Simulation summary

With BEEF-vdW, we obtain for HfTiCN [Pmn21] a computed energy band gap of 0.0 eV. Calculations on ordered Ga0.625In0.375P [P3m1] with MACE-MPA-0 (machine-learned potential) yield a minimum optical phonon frequency ω_min at the Γ point (imaginary modes negative) of 31.27 cm^-1. Calculations on PtSnZr2Se8 [P3m1] ((0001) plane strained biaxially by +1%) with HSE06+D3(BJ) yield a computed energy band gap of 0.2 eV. With r²SCAN, we obtain for YBa2SbO6 [R-3] an E_f of -3.0 eV atom⁻¹. With r²SCAN, we obtain for Pb2CdSSe2 [Cmc21] a ρ of 7.028 g/cc, a ⟨dNN⟩ of 2.687 Å, a lattice parameter along the a axis of 17.33 Å, a lattice parameter b of 6.223 Å, a lattice constant c of 6.280 Å and a Cd–neighbour distance averaged over the 4 closest atoms of 2.652 Å. With r²SCAN, we obtain for NbTi3N [Pm-3m] a V/N of 14 Å³ per atom. With r²SCAN, we obtain for 3R-Ta2CS2 [R-3m] an average DOS within approximately ±0.2 eV of the Fermi level of 0.263 states/eV per atom. With HSE, we obtain for In4BiCu [P4/mmm] an average DOS within approximately ±0.4 eV of the Fermi level of 0.361 states/eV per atom and a highest Gamma-point phonon wavenumber of the calculated cell of 159.3 cm^-1. Calculations on AlB2-type HfB2 [P6/mmm] (+3% uniaxial strain along [11-20]) with GGA-PBEsol yield a V/N of 10 Å³ per atom. Experimentally, unstrained HfB2 (P6/mmm) has a volume of 9.90 Å³/atom (diffraction). With r²SCAN+D3(BJ)-ATM+SOC, we obtain for In4NAs3 [Pmm2] an E_f of -0.2 eV atom⁻¹. With GGA-PBEsol, we obtain for GaScLi2S4 [I-4] a V/N of 21 Å³ per atom. Calculations on M-type TaLuO4 [C2/c] ((001) plane strained biaxially by -0.8%) with GGA-PBEsol (remark: without LO-TO splitting) yield a highest-frequency Γ mode without LO–TO splitting of 815 cm^-1. Calculations on SnNb3 [Pm-3n] (in the Mo3Sn lattice) with LDA yield an average DOS within approximately ±0.2 eV of the Fermi level of 1.298 states/eV per atom. Calculations on PdSb2 [Pnnm] with vdW-DF3-opt2 yield an average DOS within approximately ±0.2 eV of the Fermi level of 0.396 states/eV per atom. Calculations on NbNS [P21/c] with HSE yield a computed energy band gap of 0.0 eV. Calculations on MoZnO4 [I41/a] (at p = 12 GPa) with LDA yield a computed energy band gap of 1.1 eV. In the lab, MoZnO4 (P2/c) shows an optical gap of 3.17 eV (at an unstated temperature, by optical absorption, on a powder of microcrystals). Calculations on monoclinic Ag2CO3 (at p = 4 GPa) with r²SCAN (remark: without LO-TO splitting) yield a highest-frequency Γ mode without LO–TO splitting of 1543 cm^-1. Calculations on Pt2NbMg [P4/mmm] with HSE (remark: doubtful) yield an average DOS within approximately ±0.2 eV of the Fermi level of 0.285 states/eV per atom and an avg. Fermi velocity vF of 7.942 10⁵ m/s. Calculations on Bi2CaSO3 [Cm] with r²SCAN yield an ε(0) of 17. With GGA-PBEsol, we obtain for Sn3SSeTe [P3m1] (remark: without LO-TO splitting) a highest-frequency Γ mode without LO–TO splitting of 190 cm^-1. Calculations on Ag2MgSc3 [P4/mmm] with AM05 yield an E_f of -0.2 eV atom⁻¹. Calculations on CuSi2P3 [Imm2] with r²SCAN yield a minimum optical phonon frequency ω_min at the Γ point (imaginary modes negative) of 100.8 cm^-1, a κl,avg (300 K) of 30.45 W m⁻¹ K⁻¹ and a mean phonon thermal conductivity κph at 300 K, excluding phonon-isotope scattering of 30.95 W m⁻¹ K⁻¹. With SevenNet-l3i5 (machine-learned potential), we obtain for Rh2SrB2N [I4/mmm] a modulus of rigidity (Hill average) of 52.26 GPa, an E_VRH of 141.2 GPa, a C11 of 205.8 GPa, a C12 of 153.2 GPa, a C13 of 120.1 GPa and a C33 of 228.8 GPa. Calculations on Si-III (uniaxial strain ε = +3% along [001]) with GFN1-xTB (tight binding) yield a V/N of 21 Å³ per atom. Experiment gives unstrained Si (Ia-3) a volume of 18.26 Å³/atom (diffraction).